DFT results

Q: What does HSE give for hexagonal Cu₃Sc₂AlO₆ (P6₃/mcm)?
A: The computed bandgap energy is 3.56 eV.

Task: estimate the an optimally tuned hybrid with spin-orbit coupling result for rhombohedral CdTi₄(AsO₄)₆ (R3̄).
Answer: computed bandgap energy 5.75 eV

Q: What does HSE give for monoclinic Rb₂Os₂O₉ (C2/m)?
A: The computed bandgap energy is 2.55 eV.

Task: estimate the HSE result for monoclinic MgZn₂O₃ (Cc).
Answer: computed bandgap energy 3.34 eV
In experiments on MgZn2O3 (alloy, P63mc), the band gap is 3.99 eV (film, optical transmission).

Q: What does r²SCAN give for Sc3SiB4 (Pmmm)?
A: The computed bandgap energy is 0.00 eV.

Task: estimate the r2SCAN+rVV10 result for Li2Ca2SbAs (Pmc21).
Answer: computed bandgap energy 1.28 eV

Task: estimate the r2SCAN+rVV10 result for SrZnSb2 (Pnma).
Answer: computed bandgap energy 0.00 eV

Task: estimate the r²SCAN result for Cr8MnNi3 (C2/m).
Answer: computed bandgap energy 0.00 eV

Q: What does r²SCAN give for hexagonal Os₃Ir₂B (P6̄m2)?
A: The computed bandgap energy is 0.00 eV.

Task: estimate the r2SCAN+rVV10 result for tetragonal BaYSbS (P4/nmm).
Answer: computed bandgap energy 0.00 eV

Q: What does HSE give for orthorhombic BiAlO₄ (Cmmm)?
A: The computed bandgap energy is 1.53 eV.

Task: estimate the HSE result for orthorhombic K₂MgHg₂S₄ (Ibam).
Answer: computed bandgap energy 3.12 eV

Q: What does r²SCAN give for orthorhombic CaTa₂O₄ (Cmcm)?
A: The computed bandgap energy is 0.00 eV.

Task: estimate the DD-r2SCANH result for rhombohedral (SF₆)(F₂) (R3̄).
Answer: computed bandgap energy 13.25 eV

Q: What does r²SCAN give for tetragonal Ta₂Os₅GeB₂ (P4/mbm)?
A: The computed bandgap energy is 0.00 eV.

Q: What does HSE give for monoclinic YBi₂ScO₈ (C2)?
A: The computed bandgap energy is 2.23 eV.

Q: What does r²SCAN give for orthorhombic ordered Hg₀.₅Cd₀.₅SiAs₂ (P222₁)?
A: The computed bandgap energy is 0.56 eV.

Task: estimate the HSE result for bridgmanite (MgSiO3) (Pnma).
Answer: computed bandgap energy 7.95 eV
When MgSiO3 (enstatite, Pbca) is measured, the band gap is 8.8 eV (300 K, normal-incidence specular reflectance).

Task: estimate the HSE result for TlZn8Co15S32 (R-3m).
Answer: computed bandgap energy 1.61 eV

Task: estimate the HSE result for Li3ScCl6 (P63/mcm).
Answer: computed bandgap energy 4.77 eV

Task: estimate the HSE result for monoclinic KMnS₂ (C2/c).
Answer: computed bandgap energy 1.52 eV

Task: estimate the r²SCAN result for rhombohedral NaSr₁₅Ir₈Ta₈O₄₈ (R3).
Answer: computed bandgap energy 0.00 eV

Q: What does HSEsol give for monoclinic Li₄Sr₂CaSi₂N₆ (C2/m)?
A: The computed bandgap energy is 3.33 eV.

Task: estimate the HSE result for monoclinic Ag₂MgSnO₄ (C2/c).
Answer: computed bandgap energy 2.20 eV